DD-r2SCANH predicts that Ag2CdZrS4 (I-42m) has a calculated bandgap of 2.7 eV.
DFT-r2SCAN gives Ga2B4As3Sb3 (P3m1) a volume per atom of 19 Å³/atom.
DFT-PBEsol predicts that NbMoCu2Al4 (P-4m2) has a lowest zone-center optical phonon frequency (negative if imaginary) of 112.8 1/cm, a ρph(300 K) in the ab plane of 46.85 micro-ohm cm, a c-axis electron-phonon resistivity at room temperature of 50.12 micro-ohm cm, a λ of 0.632 and an electron MFP at room temperature of 3.296 nm.
r2SCAN+D3(BJ) gives Li3TaO4 (I-42m) (remark: doubtful: it includes the strain energy of another functional's geometry) a ΔEf of -2.7 eV atom⁻¹.
DFT-r2SCAN gives Ba2Sr3Pd (Immm) a lowest zone-center optical phonon frequency (negative if imaginary) of 29.72 1/cm.
DFT (LDA) gives ordered Rb0.5Li0.5Cl (P4/nmm) (remark: doubtful: it includes the strain energy of another functional's geometry) a ΔEf of -2.1 eV atom⁻¹.
DFT-PBEsol predicts that Mg4GaSn (P4/mmm) has a DOS near EF (about ±0.2 eV) of 0.356 states/eV per atom, a Hill-averaged shear modulus GH of 27.35 GPa, an E_Hill of 67.80 GPa, a stiffness matrix element C11 of 79.83 GPa, a stiffness matrix element C12 of 20.48 GPa and a stiffness matrix element C13 of 28.30 GPa.
PET-OMAD-S (machine-learned potential) predicts that CsLuSSe (R3m) has a ΔEf of -1.6 eV atom⁻¹.
MACE-MPA-0 (machine-learned potential) predicts that V2Cr3 (I4/mmm) ((110) in-plane biaxial strain of -1%) has a volume per atom of 12 Å³/atom.
HSEsol gives CdSnO3 (P21/m) a calculated bandgap of 2.4 eV. Experimentally, CdSnO3 (perovskite) has a band gap of 3.0 eV.
MACE-MPA-0 (machine-learned potential) gives Ru2Ni (I4/mmm) a stiffness matrix element C44 of 147.3 GPa, a Poisson's ratio (Voigt–Reuss–Hill average) of 0.278, a polycrystalline longitudinal sound velocity of 6.218 km/s, a S-wave velocity of the polycrystalline material of 3.449 km/s and a Debye characteristic temperature from elastic data of 484.9 K.
MACE-MPA-0 (machine-learned potential) gives InGa6P7 (Imm2) a Hill-averaged shear modulus GH of 40.33 GPa, an E_Hill of 103.2 GPa, a Poisson's ratio (Voigt–Reuss–Hill average) of 0.279, an empirically estimated Vickers hardness of 6.090 GPa, a polycrystalline longitudinal sound velocity of 5.668 km/s and a S-wave velocity of the polycrystalline material of 3.136 km/s.
LAK gives RbLiZnO2 (P3m1) a calculated bandgap of 2.4 eV.
DFT-PBEsol gives vacancy-ordered double perovskite Rb2SnCl6 a volume per atom of 29 Å³/atom. In the lab, Rb2SnCl6 (Fm-3m) shows a volume of 28.94 Å³/atom (diffraction).
MACE-MPA-0 (machine-learned potential) predicts that Be3Zn3Te4Se2 (P1) has a Hill-averaged shear modulus GH of 29.42 GPa, an E_Hill of 75.60 GPa, a maximum zone-centre vibrational frequency of the computational cell of 480.9 1/cm, a formation energy referenced to the R3m phases of BeZnTe2 and BeZnSe2 of 17.86 meV per atom, a Poisson's ratio (Voigt–Reuss–Hill average) of 0.285 and a polycrystalline longitudinal sound velocity of 4.378 km/s.
PBEsol+D3 predicts that Al2SSe2 (Imm2) has a volume per atom of 23 Å³/atom.
HSE06+D3(BJ) gives CeNI (P4/nmm) a bulk modulus K of 48 GPa.
r2SCAN+D3(BJ) gives P2Se (P21/m) ((001) in-plane biaxial strain of +1.5%) a unit cell dimension a of 5.363 Å, a cell length b of 3.427 Å, a lattice constant c of 7.379 Å, a crystal density of 3.623 g cm⁻³, an avg. NN distance rNN of 2.276 Å and a shortest Se–X distance (X in the first shell) of 2.325 Å.
DFT-HSE06 gives Ti2BTe (R-3m) (at the lattice parameters of Hf2BTe) a calculated bandgap of 0.0 eV.
DFT-PBEsol predicts that ScHfN2 (R-3m) has a polycrystalline longitudinal sound velocity of 7.269 km/s, a S-wave velocity of the polycrystalline material of 4.454 km/s and a Debye characteristic temperature from elastic data of 653.2 K.
DFT-PBEsol predicts that WC-type MoC ((0001) in-plane biaxial strain of -2%) has a DOS near EF (about ±0.2 eV) of 0.210 states/eV per atom, an average Fermi velocity of 5.606 10⁵ m/s, an energy relative to the unstrained structure of 21.46 meV per atom and a mean in-plane stress σ∥ (positive = tensile) of -17.60 GPa.
GLLB-SC predicts that ZnCN2 (R-3m) has a calculated Eg^dir of 4.782 eV.
DFT-PBEsol gives Hf2Mn3Fe (R-3m) a bulk modulus K of 208 GPa.
DFT (LDA) predicts that ScZrRuCo (F-43m) has a bulk modulus K of 177 GPa.